Compound; Space group; Case; Method; Volume [Å³/atom]; experiment
Sc3AlO6; R3; -; DFT (r2SCAN); 11; -
SnSiO4; P2; +2% biaxial strain in the (001) plane; SevenNet-0 (machine-learned potential); 16; -
La2AgCuSi2; P-6m2; -0.8% uniaxial strain along [0001]; DFT (PBEsol); 22; -
Mg2ScNbO6; P4/mmm; -; PW91; 13; -
GdYGe2; Amm2; biaxially strained by +1% in the (100) plane; DFT (PBEsol); 23; -
CaAg; Cmcm; -; DFT (PBEsol); 25; volume 27.05 Å³/atom (diffraction)
NaAuO; Cmme; -; revPBE; 20; -
MgMnF4; Cmmm; +3% uniaxial strain along [010]; DFT (PBE); 13; -